| compound | symmetry | case | functional | remark | result | experimental value |
|---|---|---|---|---|---|---|
| CoCl2 | - | sheet, +3.6% biaxial strain in its plane | HSE06 | - | ionization potential 8.42 eV | - |
| Ag2 Mg1 | Immm | -1.5% uniaxial strain along [001] | LDA | - | density of states within about 0.2 eV of the Fermi level 0.289 states/eV per atom; mean Fermi velocity 12.41 10⁵ m/s; energy relative to the unstrained cell 0.718 meV/atom; uniaxial stress, positive in tension -1.326 GPa | - |
| Li1 Na1 Nb2 O6 | R3 | - | GW (G0W0@PBE) | - | calculated smallest direct gap 4.650 eV | - |
| hcp Sc | P63/mmc | +1.5% biaxial strain in the (10-10) plane | r2SCAN | without LO-TO splitting | highest zone-center phonon 224 cm-1 | unstrained Sc (P63/mmc): highest zone-centre phonon 230.5 cm⁻¹ (inelastic neutron scattering) |